Q: What does r2SCAN give for CuOsF7 (space group Imma)?
A: The V/N is 15.1 A^3/atom.

Q: What does r²SCAN+SOC give for TlBi(SO4)2 (space group R-3)?
A: The magnitude of the valence-band spin splitting is 0.00 meV, the α (VB spin splitting) is 0.00 eV Å, the CB spin splitting is 0.00 meV and the linear spin-splitting coefficient of the conduction band is 0.00 eV Å.

Task: estimate the r²SCAN+SOC result for CuScSeS (space group C2/m).
Answer: r2SCAN band gap with spin-orbit coupling 0.98 eV

Q: What does r2SCAN give for TmNi2Al3 (space group P6/mmm)?
A: The R(450 nm) is 41 %, the R(550 nm) is 49 %, the R(633 nm) is 46 % and the R(650 nm) is 47 %.

Q: What does r2SCAN give for MnFe2Ni9 (space group P4/mmm)?
A: The density of states at the Fermi energy is 0.46 per eV per atom.

Q: What does r2SCAN give for LaPdCu (space group P-6m2)?
A: The R(450 nm) is 51 %, the R(550 nm) is 50 %, the R(633 nm) is 43 % and the R(650 nm) is 43 %.

Task: estimate the r2SCAN result for VNi6Sn (space group P4/mmm).
Answer: Sn 5p PDOS per atom integrated over occupied states 3.1 and band center ε_5p − EF of occupied Sn states -4.79 eV

Q: What does r2SCAN give for TiPd3Pt6 (space group P21/m)?
A: The calculated Eg is 0.00 eV.

Q: What does r²SCAN shifted to the HSE06 gap give for Fr3AlH6 (space group Fm-3m)?
A: The n(0) is 1.87, the ε∞ is 3.50, the refractive index at a wavelength of 589 nm is 1.92, the V-number is 22, the lowest photon energy with direct absorption coefficient α_dir ≥ 1 μm⁻¹ is 4.00 eV and the calculated absorption onset relative to the band gap is 0.96 eV.

Q: What does r2SCAN give for SrCoIrP2 (space group I-4m2)?
A: The minimum cobalt–phosphorus bond distance d_min is 2.29 Å, the minimum iridium–phosphorus bond distance d_min is 2.29 Å and the minimum strontium–phosphorus bond distance d_min is 3.21 Å.

Task: estimate the r2SCAN result for orthorhombic AgTaO3.
Answer: Vzz(Ta) 0.89 ×10²¹ V/m², asymmetry parameter of the electric field gradient at Ta 0.61, Ta quadrupolar coupling magnitude 68.4 MHz and highest-frequency Ta NQR line 14.1 MHz

Q: What does r2SCAN give for Y2Zr2N3 (space group C2/m)?
A: The modulus of rigidity (G) is 106 GPa, the Young's modulus (Y) is 260 GPa, the Poisson's ratio (μ) is 0.23, the calculated density is 6.16 g/cm3, the bulk modulus (K) is 156 GPa and the elastic anisotropy (universal index) is 0.22.

Q: What does r²SCAN+rVV10 give for UIBr2 (space group Cmcm)?
A: The V/N is 32.4 A^3/atom.

Task: estimate the r2SCAN result for TlAgAuS2 (space group P2/c).
Answer: minimum gold–sulfur bond distance d_min 2.31 Å, minimum silver–sulfur bond distance d_min 2.63 Å and minimum thallium–sulfur bond distance d_min 2.95 Å

Q: What does r2SCAN give for sodalite-type Sr4Al6O12(SO4) (space group I-43m)?
A: The V/N is 15.0 A^3/atom.
Experimentally, Sr4Al6O12(SO4) (I-43m) has a volume of 15.38 Å³/atom (diffraction).

Task: estimate the r2SCAN result for YbAmO4 (space group R-3m).
Answer: saturation magnetic polarisation Js 0.47 T and spin polarization of the density of states at the Fermi level 100 %